Computed values

wolframite-type scandium orthoniobate [P2/c] / HSE / magnetic moment 0.00 μB/atom
Mg5Cd6 [Cmmm] / r²SCAN / magnetic moment 0.00 μB/atom
Ca2C [P4/mmm] / r²SCAN / magnetic moment 0.00 μB/atom
Mn3Ca2O8 [C2/m] / r2SCAN+U (remark: the magnetic order is undecided) / magnetic moment 0.69 μB/atom
TlUO2(HSeO3)(SeO3) [P21/c] / r²SCAN / magnetic moment 0.00 μB/atom
AsTe2 [C2/m] / rev-vdW-DF2 / magnetic moment 0.00 μB/atom
Nowotny–Juza MgLiAs / r2SCAN+rVV10 / magnetic moment 0.00 μB/atom
CdMg4Se5 [I-4] / r2SCAN+rVV10 / magnetic moment 0.00 μB/atom
SrTi2O5 [Cmcm] / r²SCAN / magnetic moment 0.00 μB/atom
K6Co2O7 [P21/c] / r2SCAN+U / magnetic moment 0.00 μB/atom
Sn2BaO5 [Pbam] / r²SCAN / magnetic moment 0.00 μB/atom
vanadium aluminium carbide MAX phase [P6_3/mmc] / r²SCAN / magnetic moment 0.00 μB/atom
CdP4 (cadmium tetraphosphide) [P2_1/c] / r2SCAN+rVV10 / magnetic moment 0.00 μB/atom
ZnGa2GeN4 [Pmn21] / r²SCAN / magnetic moment 0.00 μB/atom
Sr6ScGaB6O18 [R-3] / r2SCANh / magnetic moment 0.00 μB/atom
Sn2ZnMgAs4 [I-4] / r2SCAN+rVV10 / magnetic moment 0.00 μB/atom
GaSiP [R3m] / r²SCAN / magnetic moment 0.00 μB/atom
NiCoAs2 [P-3m1] / r²SCAN (remark: the magnetic order is undecided) / magnetic moment 0.00 μB/atom
Ag3KTe2 [C2/m] / r2SCAN+rVV10 / magnetic moment 0.00 μB/atom
Co3MnB4 [Pm] / r²SCAN / magnetic moment 0.28 μB/atom [lab value: Co0.75Mn0.25B (alloy, Pnma): saturation moment per atom 0.2646 μB (VSM)]
Sc3FeAl3Ge2 [P-62m] / r²SCAN / magnetic moment 0.00 μB/atom
RuCo2Mn3As3 [Amm2] / r²SCAN / magnetic moment 1.41 μB/atom
ilmenite NaSbO3 [R-3] / optB86b-vdW / magnetic moment 0.00 μB/atom
GeH4 (monogermane) [P2_12_12_1] / HSE06+D3 / magnetic moment 0.00 μB/atom